Computed values

| compound | symmetry | case | functional | remark | result | observed |
|---|---|---|---|---|---|---|
| tin oxide (SnO) | Cmc2₁ | - | rev-vdW-DF2 | - | formation energy from the elements -1.3 eV per atom | SnO (tetragonal, P4/nmm): formation enthalpy = -286 kJ/mol |
| sodium bismuth sulfide (NaBiS₂) | Cmmm | - | PET-OMAD-S (machine-learned potential) | - | bulk modulus 43 GPa | - |
| indium scandium selenide (InScSe₃) | P6₃/mmc | - | MACE-MPA-0 (machine-learned potential) | - | mean atomic volume 27 Å³ per atom | - |
| lithium bismuth niobium oxide (Li₂BiNbO₆) | R3 | under biaxial strain of +1% in the (10-10) plane | DFT (PBE) | - | energy relative to the unstrained structure 1.358 meV atom⁻¹; average in-plane stress (tensile positive) 2.240 GPa | - |
| delafossite CuScO₂ | R-3m | - | r2SCAN meta-GGA | - | mean atomic volume 13 Å³ per atom | volume = 12.75 Å³/atom (diffraction) |
| Ge₂Sc₂Te₅ | P-3m1 | 14% unlike-species pairs, P-3m1 ordering | SCAN | doubtful: it includes the strain energy of another functional's geometry | total energy minus that of the P-3m1 configuration in which 29% of pairs are unlike 0.441 meV atom⁻¹ | - |
| intermetallic Ru₂CoAl₃ | Pmmm | - | rev-vdW-DF2 | doubtful: it includes the strain energy of another functional's geometry | formation energy from the elements -0.6 eV per atom | - |
| lithium silver oxide (LiAgO) | I4/mmm | - | MACE-MPA-0+D3(BJ) (machine-learned potential) | - | formation energy from the elements -1.1 eV per atom | - |
| tantalum niobium chromium nitride (Ta₃NbCr₂N₆) | Pm | AFM, alternating (001) planes | DFT (PBE) | - | magnetization M 0.0 μB/atom | - |
| B2 ZnTi | Pm-3m | - | DFT (PBEsol) | - | Hill-averaged shear modulus G_H 50.42 GPa; VRH Young's modulus 133.5 GPa; elastic stiffness constant C11 145.7 GPa; elastic stiffness constant C12 116.8 GPa; elastic stiffness constant C44 108.2 GPa; isotropic Poisson ratio (VRH) 0.324 | - |
| In5P3Sb2 | R3m | - | r2SCAN+D3(BJ) | - | calculated bandgap energy 0.0 eV | - |
| cesium silver aluminum fluoride (Cs₂AgAlF₆) | Fm-3m | - | DFT (PBEsol) | - | a 8.646 Å; density ρ 5.289 g/cm3; average nearest-neighbour interatomic distance 2.149 Å | a = 8.729 Å (cubic elpasolite, high-pressure form) |
| PbCdSSe | P6₃mc | -1.5% uniaxial deformation along [0001] | WC | - | calculated direct band gap 1.081 eV | - |
| Sr₄RhSbO₈ | C2/m | - | MACE-MPA-0 (machine-learned potential) | - | minimum optical phonon frequency ω_min at the Γ point (imaginary modes negative) 73.93 cm^-1 | - |
| bismuth manganese oxide (Bi₂Mn₄O₉) | Pbam | - | r2SCAN meta-GGA | - | magnetization M 1.1 μB/atom | - |
| LaYV2O6 | P4/mmm | - | CHGNet 0.3.0 (machine-learned potential) | not the ground state; without LO-TO splitting | highest optical phonon frequency at Γ 570 cm^-1 | - |
| KBiHf2O6 | Pmm2 | - | PET-OMat-S (machine-learned potential) | - | mean atomic volume 14 Å³ per atom | - |
| FeCl2 | C2/m | - | rev-vdW-DF2 | not the ground state | formation energy from the elements -0.8 eV per atom | FeCl2 (R-3m): formation enthalpy = -341.79 kJ/mol (298.15 K) |
| barium cobalt tungsten oxide (Ba₄Co₆WO₁₆) | I-4m2 | - | PBE+U | - | formation energy from the elements -2.1 eV per atom | - |
| Bi₄NO₄Br | C2/m | - | DFT-LDA | - | calculated bandgap energy 0.4 eV | - |
| CaZrC4 | P2/m | P-1 order with 67% unlike pairs | DFT (PBEsol) | - | mean atomic volume 12 Å³ per atom | - |
| ordered Sn₀.₆₂₅Ge₀.₃₇₅ | P-43m | - | DFT (PBEsol) | - | density ρ 5.582 g/cm3; average nearest-neighbour interatomic distance 2.683 Å; a 6.226 Å; average of the 4 shortest interatomic distances from the Sn site 2.714 Å | - |
| RbNbO3 | Pm-3m | - | r2SCAN meta-GGA | doubtful | m_h* (harmonic average over directions) 1.481 m₀ | - |
| Al2O3 | R3m | - | DFT-LDA | - | calculated direct band gap 4.312 eV | Al2O3 (α (sapphire), R-3c): band gap = 8.8 eV |
| intermetallic Co₂Ni | Cm | - | EAM (force field) | - | bulk modulus 191 GPa | - |
| AuTlSeTe | P3m1 | at 2 GPa | DFT (PBE) | - | mean atomic volume 31 Å³ per atom | - |
| aluminum tantalum carbide (Al₄TaC₄) | P-3m1 | - | LAK | - | DOS near E_F (about ±0.4 eV) 0.090 states/eV per atom | - |
| hexagonal YPdAl | - | under biaxial strain of -2% in the (11-20) plane | PET-OMAD-S (machine-learned potential) | - | mean atomic volume 19 Å³ per atom | - |
| CaCd₂PSb | P3m1 | - | PET-MAD-S 1.6 (machine-learned potential) | - | mean atomic volume 26 Å³ per atom | - |
| B2AlN3 | R3 | - | DFT (PBE) | - | low-frequency dielectric constant 9 | - |
| ordered Mg₀.₅Zn₀.₅O | P3m1 | at 10 GPa | DFT (PBEsol) | - | minimum optical phonon frequency ω_min at the Γ point (imaginary modes negative) 129.6 cm^-1; mean clamped-ion dielectric constant 3.716; static refractive index n(0) averaged over directions 1.928 | - |
| ordered Zn₀.₅Hg₀.₅Se | P-4m2 | - | DFT (PBE) | - | minimum optical phonon frequency ω_min at the Γ point (imaginary modes negative) 34.32 cm^-1 | - |